Computed values

| crystal | space group | system | functional | remark | mean atomic volume [Å³/atom] | measured |
|---|---|---|---|---|---|---|
| MoTi2HfN4 | P3m1 | external pressure of 4.5 GPa | PET-MAD-S 1.6 (machine-learned potential) | - | 9.9 | - |
| CsPbBr2Cl | P4/mmm | - | GGA-PBEsol | - | 38.9 | - |
| LuScSi2O7 | C2 | at 4 GPa | GGA-PBEsol | - | 11.7 | - |
| GeC5Si2 | Cm | uniaxially strained by -1% along [100] | r²SCAN | - | 9.4 | - |
| FeBaF4 | Cmc21 | ISPIN = 1 | GGA-PBE | - | 14.8 | FeBaF4 (Cmc21): volume 15.33 Å³/atom (diffraction) |
| InCuO | Cmme | - | LDA | - | 16.1 | - |
| Ca2CdGe | Fmmm | +2% uniaxial strain along [001] | PET-OMat-S (machine-learned potential) | - | 26.0 | - |
| ordered GaSe0.75S0.25 | Cm | - | LDA | - | 22.9 | - |
| CoPt2NiSi4 | Pm | -3% biaxial strain in the (010) plane | r²SCAN | - | 13.0 | - |
| ordered SnS0.5Se0.5 | P4/mmm | - | GGA-PBE | - | 26.4 | - |
| SiH | P-3m1 | (0001) biaxial strain, ε = -2% | r²SCAN+D3(BJ) | - | 15.6 | unstrained SiH (P-3m1): volume 17.15 Å³/atom (diffraction) |
| SnPb3S4 | Cmmm | - | LDA | - | 24.1 | - |
| CuSe2O5 | C2/c | (010) biaxial strain, ε = -0.75% | rev-vdW-DF2 | not the ground state | 13.7 | unstrained CuSe2O5 (C2/c): volume 13.97 Å³/atom (292 K, diffraction) |
| CaCdHg6S8 | P-42m | at 8 GPa | SevenNet-0 (machine-learned potential) | - | 24.3 | - |
| CuInH2O2 | P-4m2 | - | GGA-PBE | - | 11.3 | - |
| AuCo3P6 | R-3m | - | GGA-PBE | - | 14.0 | - |
| ordered Cd0.4Zn0.6O | Imm2 | - | SevenNet-l3i5 (machine-learned potential) | - | 14.1 | - |
| MoNb3Ta2C6 | P3m1 | (11-20) biaxial strain, ε = -2% | PET-OMat-S (machine-learned potential) | - | 10.9 | - |
| Ta2O4Se | C2/m | external pressure of 6 GPa | GGA-PBEsol | - | 20.2 | - |
| MoNbN2 | P-3m1 | uniaxially strained by -1.5% along [0001] | GGA-PBEsol | - | 10.1 | - |
| PtPdFeMn | Pmm2 | - | RPBE | not the ground state | 14.9 | - |
| Al4Au3Ag3La2 | Amm2 | - | GGA-PBE | - | 20.3 | - |
| WNb3O8 | Cmmm | (010) biaxial strain, ε = +1% | GGA-PBEsol | - | 11.7 | - |
| Ta4C3N | Pm-3m | - | GGA-PBEsol | - | 10.8 | - |
| ordered Cd0.5Zn0.5S | R3m | (10-10) biaxial strain, ε = -1% | GGA-PBEsol | - | 21.7 | - |
| Sn3HfS3Se5 | Pm | - | PBE+D3(BJ) | - | 24.4 | - |
| ordered Mg0.75Zn0.25O | Pm-3m | - | r²SCAN | - | 9.4 | - |
| TiTaO4 | Cmmm | - | MACE-MPA-0 (machine-learned potential) | - | 11.4 | - |
| W3Nb3C2N4 | Cm | (001) biaxial strain, ε = +0.75% | SevenNet-0 (machine-learned potential) | - | 10.9 | - |
| Ru | Fm-3m | - | GGA-PBE | - | 13.8 | Ru (P63/mmc): volume 13.55 Å³/atom (diffraction) |
| ordered W0.375Mo0.625N | P-6m2 | (0001) biaxial strain, ε = -1.5% | GGA-PBEsol | - | 9.7 | - |
| Mn2PBr | Cm | +2% uniaxial strain along [100] | GGA-PBE | - | 20.1 | - |